Computed values

Calculations on orthorhombic NbWO₄ (Cmmm) (+1.6% (001) biaxial strain) with GGA-PBE yield a longest W–neighbour distance in the first coordination sphere of 2.064 Å and a strain along the (001) plane normal of -1.134 %.
With GGA-PBEsol, we obtain for WMo3O12 (Pm) a computed lowest direct bandgap of 2.179 eV.
With GGA-PBE, we obtain for NiAs-type titanium monoantimonide (remark: without LO-TO splitting) a highest Γ-point phonon frequency of 235 cm⁻¹.
With PBE+U, we obtain for cubic titanium dioxide (Fm3̄m) (at the lattice parameters of ZrO₂) a harmonic mean of the directional hole effective masses of 0.604 m_0. Measurements on unstrained TiO2 (anatase, I41/amd) find a hole mass of 0.8 m_e.
Calculations on wurtzite aluminum phosphide (+3% strain along the [112̄0] axis, no transverse cell relaxation) with GFN1-xTB (tight binding) yield a ΔE vs. the undeformed cell of 6.915 meV/atom and an axial stress under uniaxial loading (tensile positive) of 3.305 GPa.
Calculations on orthorhombic CaPb₂Zr₃O₉ (Amm2) with GGA-PBEsol yield a harmonic mean of the directional hole effective masses of 1.642 m_0.
With GW (G0W0 from PBE), we obtain for cubic boron nitride (Fm3̄m) a computed energy gap of 1.47 eV. When BN (hexagonal, P63/mmc) is measured, the band gap is 6.4 eV (approximate).
Calculations on hexagonal Ge₅C (P6̄2m) with LDA yield a ΔH_f of 0.29 eV/atom.
With GGA-PBE, we obtain for ZnO (P42/mnm) a computed energy gap of 0.75 eV. Measurements on ZnO (phase not stated) find a band gap of 3.2 eV (near room temperature).
With GGA-PBEsol, we obtain for hexagonal ThCo₂H₂ (P6/mmm) a bulk modulus B of 161 GPa.
With r²SCAN, we obtain for hexagonal dicobalt silicide (P6₃/mmc) (at 6 gigapascals) a cell volume per atom of 10.1 Å³/atom. Measurements on Co2Si (Pnma) at ambient pressure find a volume of 10.89 Å³/atom (diffraction).
With r²SCAN, we obtain for monoclinic iron(III) niobate (P2/c) (remark: not the ground state) a lattice parameter a of 4.664 Å, a lattice parameter b of 5.630 Å, a c of 4.981 Å, a D_calc of 5.403 g/cm3, an average nearest-neighbor distance of 1.919 Å and an angle between the a and c axes of the conventional cell of 90.60 deg. Measurements on it find a = 4.65, b = 5.616, c = 4.996 Å (monoclinic, ordered wolframite type, powder, 300 K, XRD Rietveld refinement, on the paper's own axes).
With PBE+D4, we obtain for hexagonal CaIn₂SbP (P6₃mc) (at the lattice parameters of CaIn₂AsP) (remark: doubtful: the gap is so narrow that the bands may be crossed or inverted) a computed energy gap of 0.06 eV.
With GGA-PBEsol, we obtain for cubic ordered Al₀.₂₅Ga₀.₇₅N (P4̄3m) (at the lattice parameters of Sc₃AlN₄) a conduction-band effective mass of 0.12 m_0.
With GGA-PBE, we obtain for Ho3CoSi2 (Pnma) a ΔH_f of -0.69 eV/atom.
With PBEsol+D3(BJ), we obtain for rhombohedral TlAlPAs (R3m) a lowest zone-center optical phonon frequency (negative if imaginary) of 45.86 cm⁻¹.
With PBEsol+D3(BJ), we obtain for cubic ordered Zn₀.₂₅Cd₀.₇₅Se (P4̄3m) a bulk modulus B of 61 GPa.
With GGA-PBEsol, we obtain for orthorhombic ordered Sc₀.₅Al₀.₅N (Pna2₁) (-1.5% (100) biaxial strain) (remark: doubtful) a conduction-band effective mass of 1.03 m_0.
With PBE+D3(BJ), we obtain for monoclinic ordered In₀.₅Ga₁.₅O₃ (Cm) a conduction-band effective mass of 0.20 m_0.
With PBE0@PBE, we obtain for trigonal Al₄Te₂SeS (P3m1) (+1.6% biaxial strain in (0001), no Poisson relaxation) a computed energy gap of 2.18 eV.
With GGA-PBEsol, we obtain for triclinic Ga₂ScAlO₆ (P1) a computed lowest direct bandgap of 3.226 eV.
Calculations on tetragonal SrPbF₄ (P4/nmm) (at the lattice parameters of BaPbF₄) with revPBE+D3(BJ) yield a computed energy gap of 4.38 eV.
Calculations on TaNbO5 (P21/m) (+2.25% shear strain between [100] and [010]) with PET-OMat-S (machine-learned potential) yield a ΔE vs. the undeformed cell of 1.207 meV/atom and a shear stress σ_s of 1.183 GPa.
Calculations on cubic EuPt₃ (Fm3̄m) with GGA-PBEsol yield a D_calc of 17.24 g/cm3, an average nearest-neighbor distance of 2.847 Å, a lattice parameter a of 6.574 Å and an average Pt-site bond length (8 nearest neighbors) of 2.847 Å.
With GGA-PBEsol, we obtain for CsAuTe (Pmma) (-1.2% biaxial strain in the (001) plane) a lattice parameter a of 5.853 Å, a lattice parameter b of 5.324 Å, a c of 7.333 Å, a D_calc of 6.649 g/cm3, an average nearest-neighbor distance of 2.980 Å and a d_min(Au–first shell) of 2.616 Å. In experiments on CsAuTe (Pmma), a = 6.211, b = 5.327, c = 7.172 Å (diffraction, on the paper's own axes).
Calculations on Pb2HfTiO6 (Pmm2) with HSE06 yield a computed lowest direct bandgap of 3.660 eV.
With HSE06@PBE, we obtain for Cs2Na2Sb2O5 (Cm) (+2% biaxial strain in the (010) plane) a computed energy gap of 3.74 eV.
Calculations on GeSi2C3 (P63mc) (-0.8% biaxial strain in the (11-20) plane) with GGA-PBE yield a lattice parameter a of 3.131 Å, a c of 15.33 Å, a D_calc of 4.184 g/cm3, an average nearest-neighbor distance of 1.895 Å, a d_min(Si–first shell) of 1.872 Å and a longest Si–neighbour distance in the first coordination sphere of 1.915 Å.
Calculations on GaScO3 (R-3) (+1.5% uniaxial strain along [11-20], other dimensions held) with PET-OMat-S (machine-learned potential) yield a ΔE vs. the undeformed cell of 2.392 meV/atom and an axial stress under uniaxial loading (tensile positive) of 4.607 GPa.
Calculations on Fe3Rh (Fm-3m) with GGA-PBEsol yield a ΔH_f of 0.03 eV/atom.
With GGA-PBEsol, we obtain for trigonal Ag₉In₅ (P3m1) a cell volume per atom of 19.6 Å³/atom.
With GGA-PBEsol, we obtain for tetragonal Sr₂BiVO₆ (P4/mmm) (remark: not the ground state) a D_calc of 6.331 g/cm3, an average nearest-neighbor distance of 2.119 Å, a lattice parameter a of 4.142 Å, a c of 8.118 Å and an average Bi-site bond length (6 nearest neighbors) of 2.133 Å.